Within r2SCAN+rVV10, Rb$_2$PtAs$_2$ [Cmcm] is found to have a computed E$_{gap}$ of 0.59 eV.
Na-doped SnS (10^19.83 cm⁻³) grown at 700 °C with an anion share of 1 was studied in HSE (33% exact exchange) defect energies in mass action, where its log₁₀(p/cm⁻³) equals 19.94, its log10 of the compensating charge density in e/cm³ equals 16.36, its solid solubility as log10(atoms/cm³) equals 20.22 and its μ − μ$_{sat}$ equals -0.151 eV.
In the lab, CdO (Fm-3m) shows a mean surface energy of 0.5 J/m² (rough surface enthalpy from heat of dissolution of powder, heat of solution calorimetry). Within GGA-PBE, a (1 0 0)-oriented surface of CdO [Fm-3m] is found to have a surface energy γ of 0.55 J/m².
Within r2SCAN+D4, the (0001) surface of HfNCl [R-3m] is found to have a surface energy γ of 0.09 J/m².
Mg$_4$PdO$_6$ [C2/m] was studied in r2SCAN meta-GGA, where its net magnetization equals 0.00 Bohr magnetons per atom.
A (0 0 1)-oriented surface of Pt$_6$P [P4/mmm] was studied in r2SCAN meta-GGA, where its work function equals 5.52 eV.
ZrAsTe [Immm] was studied in r2SCAN+rVV10, where its atomic volume equals 22.8 A^3/atom.
50% GaP-alloyed GaAs:Be (N_Be = 10^19 cm⁻³, T$_{growth}$ = 1000 °C, anion share = 0.35) was studied in VASP (PBEsol), where its log₁₀(p/cm⁻³) equals 19.00, its solid solubility as log10(atoms/cm³) equals 20.66 and its μ − μ$_{sat}$ equals -0.777 eV.
Mg-doped GaP (10^19.1 cm⁻³) grown at 475 °C with an anion share of 0.7 was studied in VASP (PBEsol with hybrid band edges), where its log₁₀(p/cm⁻³) equals 16.50, its acceptor energy level equals 0.0392 eV, its log10 of the compensating charge density in e/cm³ equals 18.62 and its μ − μ$_{sat}$ equals 0.527 eV.
As measured, CuBS2 (I-42d) has a band gap of 3.61 eV (powder, UV-Vis diffuse reflectance). CuBS$_2$ [I-42d] was studied in HSE06 hybrid DFT, where its computed E$_{gap}$ equals 2.76 eV.
BaAg$_4$S$_3$ [P1] was studied in r2SCAN+rVV10, where its atomic volume equals 22.2 A^3/atom.
Ba$_2$CrO$_5$ [C2/m] was studied in r2SCAN meta-GGA, where its volumetric mass density equals 4.65 g cm⁻³, its energy above the lowest-energy combination of other phases equals 8 meV per atom and its cohesive energy of the solid equals 5.34 eV atom⁻¹.
Within our DFT code (r2SCAN), Nb-doped WS$_2$ (10^20.55 cm⁻³) grown at 1100 °C with an anion share of 1 is found to have a log₁₀(p/cm⁻³) of 20.55 and a μ − μ$_{sat}$ of -0.105 eV.
Within r2SCAN+rVV10, PbTi$_2$SnO$_6$ [R-3] is found to have a volumetric mass density of 5.57 g cm⁻³, an energy above the lowest-energy combination of other phases of 47 meV per atom and a cohesive energy of the solid of 5.92 eV atom⁻¹.
Cu$_3$Ga$_4$Al [R-3m] was studied in r2SCAN meta-GGA, where its atomic volume equals 15.2 A^3/atom.
Y$_5$Sn$_3$ [P6$_3$/mcm] (non-spin-polarized) was studied in r2SCAN meta-GGA, where its volumetric mass density equals 5.80 g cm⁻³, its cohesive energy of the solid equals 4.66 eV atom⁻¹ and its total density of states (TDOS) at E$_F$ equals 0.532 per eV per atom.
Within r2SCAN meta-GGA, La3Cu4Ge4 [Immm] is found to have a formation energy from the elements of -0.69 eV atom⁻¹.
SbB$_3$O$_6$ [C2] was studied in r2SCAN meta-GGA, where its formation energy from the elements equals -2.29 eV atom⁻¹.
The (001) surface of CsTc2P2 [I4/mmm] was studied in GGA-PBE, where its surface energy γ equals 0.25 J/m².
LaMg2Si2 [P4/mmm] was studied in r2SCAN meta-GGA, where its computed E$_{gap}$ equals 0.00 eV.
MgTi2S4 [P3m1] was studied in vdW-DF-cx, where its volumetric mass density equals 3.38 g cm⁻³, its energy above the lowest-energy combination of other phases equals 148 meV per atom and its total density of states (TDOS) at E$_F$ equals 0.79 per eV per atom.
hydrogen on the Si(111) surface strained by +2% was studied in HSE06 hybrid DFT, where its electron affinity (E$_{vac}$ − E$_C$) equals 3.94 eV.
RbNaThF$_6$ [P-3] was studied in r2SCAN+U ΔSCF, scaled to measurement, where its estimated E$_{abs}$ (Eu²⁺, lowest 4f→5d) equals 2.92 eV.
Within r2SCAN+rVV10, NaTbCl$_4$ [P-1] is found to have an atomic volume of 24.5 A^3/atom.